{"formula": "LiHgAs", "sg": "Pnma", "xc": "r2SCAN+rVV10", "heat of formation [eV/atom]": -0.28}
{"formula": "HfTe", "sg": "R3̄m", "xc": "rev-vdW-DF2", "density [g/cm3]": 9.76, "formation energy ΔE_cp relative to the most competing phases [meV per atom]": 346, "D(E_F) [per eV per atom]": 1.02}
{"formula": "Fe₂SnGe", "sg": "P6/mmm", "xc": "r2SCAN meta-GGA", "atomic volume [Å³/atom]": 16.7}
{"formula": "Zr₃Nb₂Sn₂Si", "sg": "Cmcm", "xc": "r2SCAN meta-GGA", "density [g/cm3]": 7.45, "formation energy ΔE_cp relative to the most competing phases [meV per atom]": 26, "cohesive energy [eV/atom]": 5.76, "D(E_F) [per eV per atom]": 0.59}
{"formula": "LaHfSbO5", "sg": "C2/m", "xc": "r2SCAN+rVV10", "computed energy gap [eV]": 2.38}
{"formula": "lithium metaborate", "sg": "I4̄2d", "xc": "G0W0@r2SCAN", "minimum over k of E_c(k) − E_v(k) in r2SCAN-based G0W0 [eV]": 10.92, "lowest direct bandgap relative to the fundamental bandgap (one-shot GW from r2SCAN) [eV]": 0.09, "measured": "LiBO2 (P21/c): optical gap = 7.56 eV (vacuum-UV transmission cutoff)"}
{"formula": "w-aluminum nitride", "xc": "r2SCAN meta-GGA", "compression modulus [GPa]": 210, "measured": "bulk modulus = 194 GPa (4-coordinated)"}
{"formula": "Fe₆Pd", "sg": "R3̄", "xc": "r2SCAN meta-GGA", "density [g/cm3]": 8.45, "formation energy ΔE_cp relative to the most competing phases [meV per atom]": 21, "cohesive energy [eV/atom]": 4.60, "D(E_F) [per eV per atom]": 0.54}
{"formula": "ilmenite-type ZnGeO3", "sg": "R-3", "xc": "r2SCAN+U", "atomic volume [Å³/atom]": 9.9}
{"formula": "Na₄WO₅", "sg": "P2₁/c", "xc": "r2SCAN meta-GGA", "G [GPa]": 48, "Young's modulus [GPa]": 115}
{"formula": "Ca2La2O5", "sg": "I4/mmm", "xc": "r2SCAN meta-GGA", "atomic volume [Å³/atom]": 16.6}
{"formula": "HfW₂O₆", "sg": "P4₂/mnm", "xc": "r2SCAN meta-GGA", "atomic volume [Å³/atom]": 11.6}
{"formula": "Zn₃FeO₄", "sg": "Pmc2₁", "xc": "r2SCAN+U", "atomic volume [Å³/atom]": 12.0}
{"formula": "Ga₂SbAs₃", "sg": "Cm", "xc": "r2SCAN+rVV10", "net spin moment [μB/atom]": 0.00}
{"formula": "BiFe2SbO8", "sg": "P2", "xc": "r2SCAN+U", "density [g/cm3]": 6.94}
{"formula": "IrAsS₃", "sg": "P1", "xc": "r2SCAN+rVV10", "heat of formation [eV/atom]": -0.38}
{"formula": "cubic barium chloride", "xc": "r2SCAN meta-GGA", "ion-clamped dielectric constant (r²SCAN)": 2.80}
{"formula": "BaY₂SnSe₆", "sg": "Pmn2₁", "xc": "r2SCAN meta-GGA", "heat of formation [eV/atom]": -1.67}
{"formula": "ZrFe₄Si₂", "sg": "Pnnm", "xc": "r2SCAN meta-GGA", "G [GPa]": 75, "Young's modulus [GPa]": 193}
{"formula": "Zr2TaNb2Mn6Fe2Al2", "sg": "I-4", "case": "(130) surface", "xc": "r2SCAN meta-GGA", "surface energy γ [J/m2]": 2.31}
{"formula": "ScSn₂SbS₆", "sg": "P1", "xc": "rev-vdW-DF2, from the elastic constants", "polycrystalline longitudinal sound velocity [km/s]": 3.71, "transverse elastic wave velocity v_t of the polycrystalline material [km/s]": 2.09, "elastic Debye temperature [K]": 237}
{"formula": "Ca2SBr2", "sg": "Pnma", "xc": "r2SCAN+rVV10", "density [g/cm3]": 3.52, "formation energy ΔE_cp relative to the most competing phases [meV per atom]": 90, "cohesive energy [eV/atom]": 4.38}
{"formula": "NiIrCl₅", "sg": "C2/m", "xc": "r2SCAN+U+rVV10", "computed smallest direct gap [eV]": 1.65}
{"formula": "Cr₃OsO₆F₂", "sg": "P2", "xc": "r2SCAN+rVV10", "remark": "with spin-orbit coupling", "formation energy ΔE_cp relative to the most competing phases [meV per atom]": 51}
{"formula": "Cu4CrSe5", "sg": "P2/m", "xc": "r2SCAN+rVV10", "remark": "the magnetic order is undecided", "net spin moment [μB/atom]": 0.29}
{"formula": "MgNiGeO₄", "sg": "Imma", "xc": "HSE06 hybrid DFT", "maximum local magnetic moment [μB]": 1.69, "magnetic polarization J [T]": 0.00, "ferromagnetic stabilization energy relative to the lowest competing magnetic order [meV per magnetic atom]": -93}
{"formula": "Os₂Si", "sg": "P6₃/mmc", "xc": "r2SCAN meta-GGA", "G [GPa]": 155, "Young's modulus [GPa]": 401}
{"formula": "Ru3Au5", "sg": "P-3m1", "xc": "r2SCAN meta-GGA", "heat of formation [eV/atom]": 0.05}
{"formula": "FeVO₃", "sg": "R3c", "xc": "HSE06 hybrid DFT", "average altermagnetic spin splitting (HSE06) [eV]": 0.047}
{"formula": "Th₂PaGa₂P₂", "sg": "R3̄m", "xc": "r2SCAN meta-GGA", "heat of formation [eV/atom]": -1.19}
{"formula": "La₂₀Mn₈AgC₁₂Sb₇", "sg": "Fm3̄m", "xc": "DFT (PBEsol)", "G [GPa]": 42, "Young's modulus [GPa]": 105}
{"formula": "Ni₂O(OH)₂", "sg": "R3̄m", "xc": "r2SCAN+U+rVV10", "exfoliation energy [meV/Å^2]": 44.0}